First-principles data

SrNiF4 [Cmc21], (010) surface, 7.2 Å film by HISS (remark: not the ground state) => theoretical energy band gap 7.10 eV
BaO₆RhTe, (112̄0) thin film, slab thickness of about 8 Å, indexed in the ordered cell, O atoms nearest the surface replaced with Se by HISS => theoretical energy band gap 0.00 eV
rhombohedral Ag₃Co₃Cu (112̄0) surface [R3m], film thickness 6.7 Å by DFT-PBEsol => magnetic moment per atom 0.74 μ_B/atom
Nb7Fe6 [R-3m], (10-11) surface, 12.6 Å film by N12 (remark: doubtful) => workfunction 3.79 eV
orthorhombic AsCs₂Tl (010) surface [Amm2], film thickness 8.4 Å by DFT-HSE06 => E_vac − E_CBM 2.18 eV
triclinic Cd₁₀SSe₅Te₄ [P1], neutral missing Se atom (site 5 of 5), supercell size: 40 atoms by DFT-r2SCAN => average outward breathing displacement of the defect's nearest neighbours -0.242 Å, displacement d_max of the most displaced host atom 0.851 Å
Ba5Ta4O15 [P-3m1] by DFT-r2SCAN => volume per atom 14.4 Å3/atom; vs expt.: volume 14.29 Å³/atom (298 K, diffraction)
Ge₆Ir₄La, (001) thin film, slab thickness of about 9 Å, indexed in the ordered cell, Ge atoms nearest the surface replaced with Pb by DFT-r2SCAN => workfunction 4.15 eV
hexagonal WTe₂ (tungsten(IV) telluride) [P6̄m2], nanosheet, 2-layer stack by r²SCAN+rVV10 => ionization potential (IP) 4.89 eV
hexagonal KLuO₂ [P6₃/mmc], neutral K self-interstitial, supercell size: 32 atoms by DFT-r2SCAN => theoretical largest spacing between adjacent energy levels near the Fermi level 3.963 eV, theoretical HOMO-LUMO gap 0.000 eV
monoclinic CdSeTe₄Zn₄ [Cm], neutral missing Te atom (site 4 of 4), 30-site supercell, all Δμ = 0 relative to the elemental phases by MS1 (remark: doubtful: it includes the strain energy of another functional's geometry) => formation enthalpy 3.08 eV
L12 Pd₃Sn, substitutional Ca on the Sn site, site fraction 1/8 by DFT-HSE06 => theoretical HOMO-LUMO gap 0.000 eV
MnP-type vanadium(II) sulfide (110) surface, film thickness 8.3 Å by DFT (LDA) (remark: doubtful: it includes the strain energy of another functional's geometry) => surface energy per unit area 1.87 J m⁻²
rhombohedral Ag₂Pt₃ [R3̄m], neutral missing Pt atom (next to 6 Ag and 6 Pt), Pt-rich limit, 35-atom supercell by DFT-PBEsol => formation enthalpy 1.75 eV
tetragonal BaPtZn₃ (100) surface [I4mm], film thickness 8.8 Å by DFT (LDA) (remark: doubtful: the cells may differ in a second way, such as a distortion that only some of them made, so their differences needn't come from the stated change) => workfunction 1.78 eV
hexagonal Zr₂Si (dizirconium silicide) [P6̄2m], (101̄0) slab, film thickness 6.3 Å by r²SCAN+SOC => workfunction 3.71 eV